Simulation summary

| formula | space group | functional | atomic volume [Å³/atom] | experiment |
|---|---|---|---|---|
| Sc5In3 | P63/mcm | r2SCAN | 24 | - |
| MoRhSi | No. 62 | r2SCAN | 14 | - |
| Sr2MgOsO6 | No. 87 | HSE06 | 12 | - |
| Ca3ZnO | No. 221 | r2SCAN | 22 | - |
| AgCuSnTe3 | Cc | r2SCAN+rVV10 | 30 | - |
| ZB GaAs | - | r2SCAN+rVV10 | 22 | volume 22.59 Å³/atom (diffraction) |
| BaBi2Nb2O9 | I4/mmm | r2SCAN+rVV10 | 14 | - |
| Bi4SnTe7 | No. 164 | optB86b-vdW | 34 | - |
| ZrSnTe4 | No. 36 | r2SCAN+rVV10 | 32 | - |
| Ta2Ni3Ga | No. 194 | r2SCAN | 13 | - |
| Sr3ZnO4 | No. 167 | r2SCAN | 16 | - |
| Ac4GeSe3 | No. 166 | r2SCAN | 33 | - |
| Y4N3 | R-3m | r2SCAN | 17 | - |
| Zn2TlSb2 | No. 108 | r2SCAN | 26 | - |
| TbMoFe11 | No. 44 | r2SCAN | 13 | - |
| ordered CdTe0.25Se0.75 | No. 160 | r2SCAN+rVV10 | 30 | - |